Simulation summary

When the (11-20) surface of Cd2SeTe [P3m1, no. 156] (4.4 Å film) is calculated with LDA, the mean nearest-neighbor separation is 2.583 Å, the geometric slab thickness excluding atomic radii is 2.961 Å and the minimum atomic pair distance r_min is 2.534 Å. When AlIn7Te2Se3S3 [P3m1, no. 156] is calculated with LDA, the calculated energy band gap is 0.00 eV. We ran GGA-PBE on Ca5CdO6 [P2/m, no. 10] and found that its calculated energy band gap is 2.87 eV. We ran GGA-PBE on In3Ga2AsSb4 [R3m, no. 160] and found that its E_f is -0.14 eV/atom. We ran PBE+D3(BJ) on an isolated sheet of YBiTe3 [R3m, no. 160] (1 layer) (remark: doubtful) and found that its IP is 6.01 eV. When a sheet of CdCl2 [P-4m2] (1 layer) is calculated with LDA, the E_f is -1.13 eV/atom. We ran WC on an isolated sheet of Sb2Se2Te and found that its EA is 4.90 eV. When a neutral Ge-on-Si antisite in Ge2SiN4 [I-42d] (28-atom cell, from the pure elements) is calculated with rSCAN (remark: doubtful: it includes the strain energy of another functional's geometry), the energy of formation is 2.62 eV. When a neutral Li interstitial in cotunnite-type SrH2 [Pnma] (24-atom cell, H-rich) is calculated with SevenNet-l3i5 (machine-learned potential), the energy of formation is 0.69 eV. We ran LDA on GeBi2Sb2Se7 [P3m1, no. 156] and found that its calculated gap between the highest occupied and lowest unoccupied levels is 0.050 eV. We ran GGA-PBE on neutral interstitial H in TiSi [Cmmm, no. 65] (32-atom cell) and found that its electronic DOS in a window of about ±0.4 eV centered on the Fermi energy is 0.587 states/eV per atom. When a (10-10) slab of Na3Bi (about 9 Å thick, with Li for the outermost Na) is calculated with HSE, the calculated energy band gap is 0.32 eV. When O substituting for C in hexagonal WC [P-6m2] (1 in 18) is calculated with GGA-PBEsol, the electronic DOS in a window of about ±0.4 eV centered on the Fermi energy is 0.108 states/eV per atom. When Na2Mg2SbP [Cm, no. 8] is calculated with AM05, the average electron effective mass is 0.11 m_0. We ran rVV10 on NbMoS4 [P-6m2, no. 187] (under +3% of biaxial strain in the (0001) plane) and found that its unit cell dimension a is 3.323 Å and its unit cell dimension c is 12.23 Å. When a neutral Mo antisite on the W site (site 2 of 2) in W2MoN3 [Amm2, no. 38] (30-atom cell) is calculated with GGA-PBEsol, the electronic DOS in a window of about ±0.4 eV centered on the Fermi energy is 0.527 states/eV per atom. We ran vdW-DF2 on F on the C site in Hf2TiCN2 [P3m1, no. 156] (1 in 4) (remark: doubtful: it includes the strain energy of another functional's geometry) and found that its substitution energy E_sub is -1.69 eV. We ran GGA-PBEsol on Mg2AlB6 [Cmmm, no. 65] and found that its electronic DOS in a window of about ±0.4 eV centered on the Fermi energy is 0.154 states/eV per atom. When B4Sb3P [P-43m] is calculated with GGA-PBE, the highest zone-center phonon frequency of the computed cell is 653.0 1/cm and the mixing enthalpy with respect to F-43m BP and F-43m BSb is 93.55 meV atom⁻¹. We ran GGA-PBEsol on a neutral Ga-on-Al antisite (site 3 of 4) in GaAl4As4Sb [R3m] (40-atom cell, from the pure elements) and found that its energy of formation is 0.27 eV. We ran HSE06@PBE on Ga2SeS [R3m] and found that its calculated largest energy gap near the Fermi level is 1.871 eV and its calculated gap between the highest occupied and lowest unoccupied levels is 1.871 eV. When the (010) surface of Ni2GeSi [Pmc21, no. 26] (17.0 Å film) is calculated with GGA-PBEsol, the workfunction is 4.43 eV. When a neutral O vacancy (site 1 of 6) in MgZnO2 [Amm2, no. 38] (24-atom cell, from the pure elements) is calculated with MACE-MPA-0 (machine-learned potential), the energy of formation is 5.56 eV. We ran GGA-PBEsol on Hf3VN4 [Cmmm, no. 65] and found that its electronic DOS in a window of about ±0.4 eV centered on the Fermi energy is 0.377 states/eV per atom, its spin polarisation near the Fermi level is 2.67 % and its largest single-site spin moment (m_max) is 0.896 μ_B. We ran r²SCAN on Heusler VMn2Al (remark: doubtful) and found that its electronic DOS in a window of about ±0.2 eV centered on the Fermi energy is 0.397 states/eV per atom, its Fermi velocity averaged over the Fermi surface is 4.435 10⁵ m/s, its spin polarisation near the Fermi level is 17.80 % and its largest single-site spin moment (m_max) is 3.286 μ_B. Measurements on VMn2Al (Fm-3m) find an ordered moment of 1.5 μB (L21, for Mn, 298 K, neutron powder diffraction). We ran PBE+D3 on InTe [P63/mmc, no. 194] and found that its V/N is 36.4 Å³ per atom. Measurements on InTe (Fm-3m) find a volume of 29.22 Å³/atom (diffraction). When the (010) surface of GaAl2Sb3 [Imm2, no. 44] (19.6 Å film) is calculated with LDA, the EA is 4.12 eV. When Au3Bi3In2Sn [P3m1, no. 156] is calculated with LDA, the E_f is -0.05 eV/atom. When a neutral B vacancy (next to 6 B) in B6P [R-3m, no. 166] (28-atom cell, P-rich) is calculated with RPBE (remark: doubtful: it includes the strain energy of another functional's geometry), the energy of formation is 4.48 eV. When an isolated sheet of Mo2S3Se [C2/m, no. 12] (2 layers) is calculated with rev-vdW-DF2, the IP is 5.91 eV. When a neutral O vacancy (site 2 of 2) in minium (Pb3O4) (28-atom cell) is calculated with GGA-PBEsol, the average nearest-neighbor outward relaxation at the defect site is 0.117 Å and the largest atomic shift in the host crystal is 0.738 Å. When an isolated sheet of VF4 [P21/c, no. 14] (2 layers) is calculated with PBE+D3(BJ), the IP is 7.58 eV.